Computed values

| Crystal | Symmetry | Theory | Remark | ΔH_f [eV/atom] | measured |
|---|---|---|---|---|---|
| Al2YBiO6 | Cm | SevenNet-0 (machine-learned potential) | - | -2.62 | - |
| cubic WMn2Al | Fm-3m | DFT (PBEsol) | - | -0.23 | - |
| orthorhombic Sr2IrPtSn4 | Amm2 | BEEF-vdW | - | -0.61 | - |
| monoclinic KIrTeSe | C2/m | r2SCAN meta-GGA | - | -0.68 | - |
| tetragonal ordered Ta1.5Nb0.5Mo | P4/mmm | DFT (PBEsol) | - | -0.13 | - |
| monoclinic ZrPt2Se4Te2 | Cm | HSE06+D3(BJ) | doubtful: it includes the strain energy of another functional's geometry | -0.71 | - |
| monoclinic ZrO2 | C2/m | HSE06 hybrid DFT | - | -3.50 | ZrO2 (α, monoclinic, P21/c): formation enthalpy = -263.04 kcal/mol (single crystal, 298.15 K) |
| hexagonal CaZnPb | P63mc | PET-OMAD-S (machine-learned potential) | - | -0.41 | - |
| monoclinic Ca4Ag4BiSb3 | Pm | SevenNet-l3i5 (machine-learned potential) | - | -0.66 | - |
| cubic BaSrIn | F-43m | DFT-LDA | doubtful: it includes the strain energy of another functional's geometry | -0.23 | - |
| monoclinic In3P2As | Pm | PBEsol+D3(BJ) | doubtful: it includes the strain energy of another functional's geometry | -0.14 | - |
| cubic Sr2ScTiO6 | Fm-3m | MACE-MPA-0 (machine-learned potential) | - | -3.13 | - |
| trigonal Hf3NbAl2 | P-3m1 | r²SCAN+D3(BJ) | - | -0.33 | - |
| tetragonal FePdP | P4/nmm | SevenNet-l3i5 (machine-learned potential) | - | -0.60 | - |
| Rh8Al | I4/mmm | r2SCAN meta-GGA | - | -0.19 | - |
| orthorhombic Ba3SrNi2H8 | Amm2 | DFT-LDA | doubtful: it includes the strain energy of another functional's geometry | -0.46 | - |
| In2Ga2S3Se3 | R3 | DFT (PBEsol) | - | -0.49 | - |
| tetragonal FeRh4ZnSnPb | I-4m2 | vdW-DF-cx | doubtful: it includes the strain energy of another functional's geometry | -0.17 | - |
| orthorhombic ordered Ta0.5Nb1.5C | Pmn21 | DFT (PBEsol) | - | -0.60 | - |
| monoclinic Mg2PtAg3O6 | C2/m | DFT-LDA | doubtful: it includes the strain energy of another functional's geometry | -1.44 | - |
| monoclinic Sr3V2O8 | C2 | BLYP | doubtful: it includes the strain energy of another functional's geometry | -3.14 | - |
| Sc3SeS2 | Immm | PET-OMat-S (machine-learned potential) | - | -1.77 | - |
| Ta5AlSi2 | I4/mcm | HSE06 hybrid DFT | - | -0.66 | - |
| monoclinic Na5GaGe2 | P21/m | WC | doubtful: it includes the strain energy of another functional's geometry | -0.14 | - |
| monoclinic VCl3 | C2/m | HSE06+D3(BJ) | doubtful: it includes the strain energy of another functional's geometry | -1.69 | VCl3 (R-3): formation enthalpy = -580.8 kJ/mol (298 K, standard value quoted from the CRC Handbook) |
| monoclinic Zn2WCu12 | C2/m | HSE06 hybrid DFT | doubtful: it includes the strain energy of another functional's geometry | 0.18 | - |
| orthorhombic HfWPd2Si2 | Pmn21 | DFT (PBEsol) | - | -0.66 | - |
| cubic URe3O12 | Im-3m | DFT (PBEsol) | - | -1.93 | - |
| triclinic Hf4Zr2S3 | P-1 | r²SCAN+D3(BJ) | - | -1.25 | - |
| tetragonal Pt4AgZn5 | P4/mmm | PET-OMAD-S (machine-learned potential) | - | -0.47 | - |
| monoclinic BaNiPtP3 | P21/c | r2SCAN meta-GGA | doubtful: it includes the strain energy of another functional's geometry | -0.89 | - |
| Cu5Zn6 | Immm | DFT (PBEsol) | - | -0.07 | - |